Sn2TiS6 [C2/m]
functional: rVV10
remark: without LO-TO splitting
highest phonon wavenumber at q = 0 (without LO–TO splitting): 324 cm-1

ordered Sn0.5Ge0.25Si0.25 [No. 115], under 4 GPa pressure
functional: GFN1-xTB (tight binding)
cell volume per atom: 26.5 A^3/atom

ZnNi2Ga [No. 123]
functional: LDA
density of states within about 0.2 eV of the Fermi energy: 0.545 states/eV per atom
mean Fermi velocity ⟨vF⟩: 4.717 10⁵ m/s

Ca2Os2Ge2C [No. 12]
functional: r2SCAN
cell volume per atom: 18.2 A^3/atom

LiGeP [No. 160]
functional: r2SCAN
me*: 0.31 m_0

TiTa4 [R-3m], -3.6% biaxial strain in the (0001) plane, other dimensions held
functional: PET-OMAD-S (machine-learned potential)
remark: without LO-TO splitting
highest phonon wavenumber at q = 0 (without LO–TO splitting): 228 cm-1

BaSrF2 [R-3m], -1.5% biaxial strain in the (0001) plane
functional: r2SCAN-L
density of states within about 0.2 eV of the Fermi energy: 0.281 states/eV per atom
mean Fermi velocity ⟨vF⟩: 2.564 10⁵ m/s
E_strained − E_unstrained: 3.808 meV per atom
mean biaxial stress (tension positive): -1.180 GPa

V4ZnSnC2 [No. 187]
functional: PET-MAD-S 1.6 (machine-learned potential)
remark: without LO-TO splitting
highest phonon wavenumber at q = 0 (without LO–TO splitting): 665 cm-1

Ti2PtLiIn2 [P-6m2], on the lattice of Ti2PtPdIn2
functional: HSE06
density of states within about 0.2 eV of the Fermi energy: 0.542 states/eV per atom

Ba2TiSnSe6 [No. 225]
functional: LDA
cell volume per atom: 26.4 A^3/atom

spinel MgV2O4 [No. 227], +1.6% [001] uniaxial strain
functional: PBEsol
remark: not the ground state
density of states within about 0.4 eV of the Fermi energy: 0.643 states/eV per atom
spin polarisation of the electronic states near the Fermi level: 73.72 %
maximum site-projected spin moment: 1.511 μ_B
E_strained − E_unstrained: 0.813 meV per atom
stress along the uniaxial loading direction (positive for tension): 1.497 GPa
expt.: MgV2O4 (Fd-3m): ordered moment 0.47 μB (for V, the component along c, at a low temperature, by neutron diffraction, on a single crystal)

Hf3Sb2 [No. 166]
functional: PBEsol
lowest optical-branch frequency at the BZ center (negative for an imaginary mode): 38.63 cm-1